r²SCAN+D3(BJ) gives C7Cl9N (Fdd2) an E$_f$ of -0.13 eV per atom.
PBEsol gives FeTlAl (I4mm) an E$_f$ of 0.27 eV per atom.
PET-OMat-S (machine-learned potential) gives V3Mo5 (P4/mmm) an E$_f$ of -0.12 eV per atom.
PET-MAD-S 1.6 (machine-learned potential) gives Pt$_2$PN$_3$ (P2$_1$) an E$_f$ of 0.13 eV per atom.
SOGGA11 predicts that Ta4RhAl (I422) has an E$_f$ of -0.26 eV per atom.
MACE-MPA-0 (machine-learned potential) gives Cd$_3$MgO (Pm$\bar{3}$m) an E$_f$ of -0.33 eV per atom.
vdW-DF-cx gives Y2Sc2BiSe3 (Cmmm) an E$_f$ of -1.57 eV per atom.
rVV10 gives C$_6$Cl$_4$BrNO (P2$_1$) an E$_f$ of -0.04 eV per atom.
AM05 gives NbRu4Al3 (P4/mmm) an E$_f$ of -0.63 eV per atom.
r2SCAN predicts that FeCo$_2$Ga (P4/mmm) has an E$_f$ of -0.23 eV per atom. Experimentally, FeCo2Ga (Fm-3m) has a formation enthalpy of -103.2 kJ/mol, or -0.2674 eV/atom (powder, 298 K, high-temperature direct synthesis calorimetry).
r2SCAN predicts that copper aluminum disulfide (CuAlS$_2$) (R3m) has an E$_f$ of -0.87 eV per atom.
PET-OMat-S (machine-learned potential) predicts that AuSn2Bi (P21/m) has an E$_f$ of -0.05 eV per atom.